Simulation summary

| Compound | Symmetry | System | Method | Remark | top zone-centre optical mode [cm^-1] | lab value |
|---|---|---|---|---|---|---|
| 2H-SnS$_2$ | P-3m1, No. 164 | +1.6% biaxial strain parallel to (0001), zero out-of-plane strain | PBE+D3(BJ) | without LO-TO splitting | 324 | unstrained SnS2 (P-3m1): highest zone-centre phonon 339 cm⁻¹ (single crystal, room-temperature far-infrared reflectivity) |
| Nb5S4 | I4/m | - | PET-OMat-S (machine-learned potential) | without LO-TO splitting | 361 | - |
| ordered Hf$_{0.5}$Zr$_{0.5}$N | P4/mmm, No. 123 | - | PET-OMat-S (machine-learned potential) | without LO-TO splitting | 487 | - |
| GeTi2SnO6 | P4/mmm | - | MACE-MPA-0 (machine-learned potential) | without LO-TO splitting | 689 | - |
| KLi$_2$BN$_2$ | I4/mmm, No. 139 | +1.5% biaxial strain parallel to (110), zero out-of-plane strain | DFT (LDA) | without LO-TO splitting | 1697 | - |
| PtNi$_3$Ge$_4$ | Pmc2$_1$, No. 26 | - | SevenNet-0 (machine-learned potential) | without LO-TO splitting | 239 | - |
| ordered Ta$_{0.5}$Nb$_{0.5}$C | R-3m, No. 166 | -3% isotropic strain within the (0001) plane | PET-MAD-S 1.6 (machine-learned potential) | without LO-TO splitting | 649 | - |
| ZrW$_2$N$_3$ | P-3m1, No. 164 | - | PET-OMAD-S (machine-learned potential) | without LO-TO splitting | 615 | - |